DFT results

Q: What does DFT (r2SCAN) give for Rb$_2$CuVS$_4$ (Fddd)?
A: The computed band gap is 1.5 eV.

Task: estimate the HSEsol result for chalcopyrite CuInS$_2$.
Answer: highest phonon at Γ with LO-TO splitting 357 cm⁻¹

Q: What does r2SCAN+rVV10 give for B2 RuAl (Pm-3m)?
A: The lattice constant a is 2.976 Å.
Experimentally, it has a = 2.992 Å (quoted from Fleischer et al.).

Q: What does r2SCAN0 give for Cr23C6 (Fm-3m)?
A: The magnetic moment is 0.1 μB per atom.

Task: estimate the vdW-DF3-opt2 result for perovskite KCoF$_3$ (Pm-3m).
Answer: formation energy -2.3 eV per atom

Task: estimate the BEEF-vdW result for Cu2Sb (P4/nmm).
Answer: volume 17 Å³ per atom
When it is measured, the volume is 16.28 Å³/atom (diffraction).

Q: What does DFT (PBE) give for NaCaB$_5$O$_6$(OH)$_6$·5H$_2$O (P-1)?
A: The lattice constant a is 6.712 Å, the lattice constant b is 8.892 Å, the lattice constant c is 12.968 Å, the cell angle α is 104.90 degrees, the cell angle β is 90.23 degrees and the cell angle γ is 109.50 degrees.

Task: estimate the RPBE result for 3C-GaP.
Answer: formation energy -0.4 eV per atom
Measurements on it find a formation enthalpy of -103 kJ/mol (from red phosphorus, at 298 K, by solution calorimetry in liquid tin).

Q: What does DFT (LDA) give for beryllonite (sodium beryllium phosphate)?
A: The computed least direct gap is 5.84 eV.

Task: estimate the hybrid DFT (HSE06) result for TlCr$_5$Se$_8$ (C2/m).
Answer: computed band gap 0.9 eV

Q: What does rVV10 give for FeB-type LaSi (Pnma)?
A: The formation energy is -0.7 eV per atom.
Experimentally, it has a formation enthalpy of -130 kJ/mol (298 K).

Task: estimate the vdW-DF3-opt2 result for LiAlSi2O6 (C2/c).
Answer: lattice constant a 9.548 Å, lattice constant b 8.400 Å, lattice constant c 5.244 Å and cell angle β 110.45 degrees
In experiments on it, a = 9.466, b = 8.394, c = 5.22 Å (295 K, synchrotron powder XRD, on the paper's own axes).

Q: What does rVV10 give for AlB2-type CrB$_2$?
A: The volume is 8 Å³ per atom.
Experiment gives it a volume of 7.82 Å³/atom (diffraction).

Task: estimate the CAM-B3LYP result for argyrodite-type Ag$_7$AsS$_6$ (on the r2SCAN structure).
Answer: computed least direct gap 4.17 eV

Q: What does rev-vdW-DF2 give for rock salt CrN?
A: The bulk modulus is 262 GPa.
In experiments on it, the bulk modulus is 257 GPa (powder, 300 K, synchrotron X-ray diffraction in a large-volume press).

Task: estimate the BEEF-vdW result for ZnWO$_4$ (P2/c).
Answer: isotropic shear modulus 35.9 GPa, isotropic Young's modulus 97.7 GPa, isotropic Poisson's ratio 0.360, elastic constant C11 197 GPa, elastic constant C12 68.5 GPa and elastic constant C13 100 GPa

Task: estimate the HSEsol result for PbBi$_2$S$_4$ (Pnma).
Answer: computed band gap 1.4 eV

Task: estimate the r2SCAN+U, at 300 K with vibrations result for hausmannite (Mn$_3$O$_4$).
Answer: volume 11 Å³ per atom
As measured, it has a volume of 11.16 Å³/atom (diffraction).

Task: estimate the HSE06+D3 result for Sr$_2$SnS$_3$F$_2$ (Pnma).
Answer: lattice constant a 5.863 Å, lattice constant b 18.757 Å and lattice constant c 5.846 Å
Experimentally, Sr2SnS3F2 (Pnma) has a = 5.936, b = 18.842, c = 5.949 Å (diffraction, on the paper's own axes).

Task: estimate the DFT (LDA) result for phenakite-type Li$_2$MoO$_4$.
Answer: static dielectric constant 5
Experiment gives it a static permittivity of 5.5 (ceramic, microwave frequency, sintered at 540 C).

Task: estimate the PBE+D3 result for Pb$_7$O$_4$(BO$_3$)Br$_3$ (C2/c).
Answer: computed band gap 1.8 eV

Task: estimate the AFQMC result for rock salt LiH (on the r2SCAN structure) (remark: in a supercell of 32 atoms, carried to the infinite crystal by the RPA).
Answer: volume 8 Å³ per atom
As measured, LiH (Fm-3m) has a volume of 8.16 Å³/atom (diffraction).

Task: estimate the r2SCAN+rVV10 result for rock salt KBr (Fm-3m).
Answer: isotropic shear modulus 9.21 GPa, isotropic Young's modulus 23.5 GPa, isotropic Poisson's ratio 0.278, elastic constant C11 44.7 GPa, elastic constant C12 4.2 GPa and elastic constant C13 4.2 GPa
Experiment gives KBr (Fm-3m) a shear modulus of 7.86 GPa (NaCl structure, polycrystal, 298 K, Voigt-Reuss-Hill average of single-crystal constants, from single-crystal elastic constants), a Young's modulus of 27 GPa, a Poisson's ratio of 0.28 (polycrystal, 298 K), a C11 of 34.68 GPa (cubic, single crystal, 298 K) and a C12 of 5.8 GPa (adiabatic).

Task: estimate the PET-OMATPES (a learned potential that was trained on r2SCAN), at its own relaxed structure and not DFT's result for antifluorite Rb$_2$O.
Answer: volume 26 Å³ per atom
Experimentally, it has a volume of 25.52 Å³/atom (diffraction).